At the optPBE-vdW level, an atomically thin sheet of monoclinic TaMoSe4 (space group Pm, #6) (1-layer-thick film) shows a calculated energy band gap of 0.00 eV.

At the MS0 level, monoclinic ordered Sc0.3In0.1Ga0.2Al0.4N (space group C2, #5) shows a calculated energy band gap of 2.89 eV.

At the HSEsol level, the (11-20) surface of NaGdSe2 (space group R-3m) (4.1 Å film) shows a calculated energy band gap of 3.38 eV.

According to HSEsol, the (110) face of tetragonal RhNi3Al4 (space group P4/mmm, #123) (10.2 Å thin film) has a calculated energy band gap of 0.00 eV.

At the optB88-vdW level, the (101) face of tetragonal Mg2Au3Bi (space group P4/mmm, #123) (6.3 Å thin film) shows a calculated energy band gap of 0.00 eV.

At the HLE16 level, the (010) face of orthorhombic CsRbAuP (space group Ama2, #40) (11.4 Å thin film) shows a calculated energy band gap of 0.00 eV.

According to HSEsol, the (010) face of monoclinic SrSbO2Cl (space group P2_1/m, #11) (4.2 Å thin film) has a calculated energy band gap of 3.88 eV.

According to HSE, the (110) face of orthorhombic IrRh3 (space group Pmmm, #47) (8.8 Å thin film) has a calculated energy band gap of 0.00 eV.

At the r²SCAN+SOC level, the (11-20) face of hexagonal RuIr (space group P-6m2, #187) (4.1 Å thin film) shows a calculated energy band gap of 0.00 eV.

According to HSE, hexagonal Ba2Ga3Si (space group P-6m2, #187) has a calculated energy band gap of 0.00 eV.

At the r²SCAN level, the (010) surface of Cu5P2 (space group Ibam) (11.1 Å film) shows a calculated energy band gap of 0.00 eV.

Measurements on bulk AlP (F-43m) find a band gap of 2.45 eV (300 K, indirect absorption edge). At the WC level, the (11-20) face of NiAs-type aluminum phosphide (5.4 Å thin film) shows a calculated energy band gap of 0.00 eV.

At the r²SCAN+rVV10 level, an atomically thin sheet of tetragonal FeWO4Cl (space group P4/nmm, #129) (1-layer-thick film) (remark: not the ground state) shows a calculated energy band gap of 2.03 eV.

At the MVS level, hexagonal ordered Mg6ZnIn1.5Ga0.5 (space group P-6, #174) shows a calculated energy band gap of 0.00 eV.

According to HSE, the (001) face of orthorhombic TaNb2Ge6 (space group C222, #21) (13.5 Å thin film) has a calculated energy band gap of 0.00 eV.

According to r²SCANh, monoclinic RbPt2Se2S (space group C2/m, #12) has a calculated energy band gap of 1.74 eV.

According to GGA-PBEsol, the (010) face of orthorhombic InAl2AsSb2 (space group Imm2, #44) (6.5 Å thin film) (remark: doubtful: the gap is so narrow that the bands may be crossed or inverted) has a calculated energy band gap of 0.09 eV.

At the TASK level, orthorhombic ordered Cs0.25Rb0.25Li0.5Br (space group Imm2, #44) shows a calculated energy band gap of 7.46 eV.

At the HSE12s level, the (110) face of orthorhombic MgHf3N (space group Cmcm, #63) (12.5 Å thin film) shows a calculated energy band gap of 0.00 eV.

At the HSE03 level, monoclinic Ba2ThAg2Se5 (space group C2/m, #12) shows a calculated energy band gap of 1.64 eV.

At the r²SCAN level, the (010) surface of BeCdSe2 (space group Pmc21) (13.9 Å film) shows a calculated energy band gap of 2.23 eV.

According to GGA-PBEsol, the (100) surface of Ba2MgB2S6 (space group C2/m) (9.9 Å film) has a calculated energy band gap of 1.65 eV.

At the HSE level, the (100) face of tetragonal PdZrAs2 (space group P4/nmm, #129) (9.7 Å thin film) shows a calculated energy band gap of 0.00 eV.

At the GGA-PBEsol level, the (010) surface of In2AlBSb4 (space group Cm) (10.7 Å film) shows a calculated energy band gap of 0.31 eV.

According to HISS, the (110) face of tetragonal Zr4FeGa (space group P4/mcc, #124) (4.6 Å thin film) has a calculated energy band gap of 0.00 eV.

According to HSE, tetragonal TiMnSb (space group P4/nmm, #129) has a calculated energy band gap of 0.00 eV.

Experiment gives bulk ScPt (CsCl type, Pm-3m) a band gap of 0 eV (a metal, no gap). At the HSE12 level, the (110) face of CsCl-type ScPt (13.8 Å thin film) shows a calculated energy band gap of 0.00 eV.

According to HSE, the (001) face of cubic FeSeS (space group P2_13, #198) (5.5 Å thin film) has a calculated energy band gap of 2.67 eV.

Experiment gives MoP (P-6m2) a band gap of 0 eV (a metal, no gap). At the HSE level, tetragonal molybdenum phosphide (MoP) (space group I4_1md, #109) shows a calculated energy band gap of 0.00 eV.

According to TM, the (10-10) face of hexagonal Pd2AuZn6 (space group P-62m, #189) (19.1 Å thin film) has a calculated energy band gap of 0.00 eV.

According to HSE, half-Heusler TiCoAs has a calculated energy band gap of 1.81 eV.

At the r²SCAN level, a (110) film of MoMnAs (about 8 Å thick (on the ordered crystal's own axes), with Ti for the outermost Mn) shows a calculated energy band gap of 0.00 eV.